DFT results

RhMnHf2 (110) surface [P4/mmm], 8.9-Å-thick slab / PBEsol / density of states within about 0.2 eV of the Fermi level 0.762 states/eV per atom / spin polarisation near the Fermi level -50.66 % / largest spin moment on one atom 2.152 μB
Au5YMg4 [P4/mmm], substitutional Ga impurity at the Au site (Ga_Au) (site 1 of 3), site fraction 1/20 / SOGGA11 / density of states within about 0.4 eV of the Fermi level 0.365 states/eV per atom
MgSc2Ir [P4/mmm], (110) surface, 4.4 Å film / TM (remark: doubtful: it includes the strain energy of another functional's geometry) / surface energy 1.37 J/m2
Ba2Se3 [Cmc2_1], neutral Se interstitial (Se_i), simulation box of 30 atoms / HSE06 / theoretical widest gap near the Fermi level 2.090 eV / theoretical gap between filled and empty levels 2.090 eV
VTiW2O8 [Pmm2], neutral O vacancy (Vac_O) (next to 1 V and 2 W), simulation box of 24 atoms / r2SCAN / mean outward shift of the defect site's first shell of neighbours -0.394 Å / largest shift of a host atom 0.686 Å
Sn2Cd4SeS7 [Pm] / HSE06 / theoretical band gap 2.57 eV
Ni2La3Ge2 (010) surface [Immm], 8.6-Å-thick slab / HSE06 / density of states within about 0.2 eV of the Fermi level 0.412 states/eV per atom
Zn3Mg2S4Se [Imm2] / r2SCAN / theoretical smallest direct gap 2.836 eV
Mn8Be6Si6O24SeS [P23] / PBEsol (remark: not the ground state) / magnetic moment 0.87 μB/atom
AuPd6Fe2 [Fmmm] / PBEsol / longitudinal speed of sound in a polycrystal 4.824 km/s / transverse speed of sound in a polycrystal 2.348 km/s / elastic Debye temperature 323.7 K
TlCuF3 [I4/mcm], (100) surface, 11.9 Å film / r2SCAN+rVV10+SOC (remark: doubtful: it includes the strain energy of another functional's geometry) / surface energy 0.50 J/m2
In2Ti6Se [Fm-3m] / MACE-MPA-0+D3(BJ) (machine-learned potential) / bulk modulus 121 GPa
BaAg2Ge2 [I4/mmm] / r2SCAN / volume 23.0 Å³/atom [lab value: volume 22.42 Å³/atom (diffraction)]
Sn4Ge4S3Se5 [Pm], substitutional Te impurity at the S site (Te_S) (site 2 of 3), site fraction 1/6 / r2SCAN+rVV10 / lattice constant a 9.060 Å / lattice constant b 3.939 Å / lattice constant c 11.20 Å / mean distance from the doped site to its 3 nearest neighbours 2.822 Å / change in volume per atom 2.098 %
HfSc6MgO12 [C2], neutral Hf on the Sc site (Hf_Sc) (site 2 of 4), simulation box of 40 atoms / TASK / net spin moment of the cell 1 μB / largest spin moment on one atom 0.447 μB
Hf3S5Te [P31m], 2D sheet, 2 layers thick / mBEEF (remark: doubtful) / ionization potential 6.31 eV
WHfSi [Pnma], substitutional Sb impurity at the Si site (Sb_Si), site fraction 1/8 / SCAN+rVV10 / density of states within about 0.4 eV of the Fermi level 0.415 states/eV per atom
SnCoFe2N [P4/mmm], neutral Co on the Sn site (Co_Sn), simulation box of 30 atoms / PBEsol / density of states within about 0.4 eV of the Fermi level 0.857 states/eV per atom / spin polarisation near the Fermi level -24.52 % / net spin moment of the cell 25.77 μB / largest spin moment on one atom 1.956 μB
CoTiGe2 (100) surface [P4/nmm], 3.7-Å-thick slab / PBEsol / work function 4.54 eV
CuRuSr2O6 [R3] / HSE06 (remark: doubtful) / magnetic moment 0.10 μB/atom
Pd2AuTe6 [P-31m], (10-10) surface, 12.3 Å film / PBEsol / density of states within about 0.2 eV of the Fermi level 0.516 states/eV per atom
karelianite (V2O3), substitutional Hf impurity at the vanadium site (Hf_V), site fraction 1/16 / PBEsol (remark: doubtful: two programs disagree under PBEsol) / substitution energy -1.50 eV
La8Al2Ge [C2/m], (001) surface, 20.1 Å film / r2SCAN+SOC / work function 2.71 eV
Sc2N (001) surface [I4_1/amd], 11.8-Å-thick slab / r2SCAN / mean distance to the nearest neighbour 2.209 Å / distance between the film's outermost nuclei 9.847 Å / shortest distance between two atoms 2.179 Å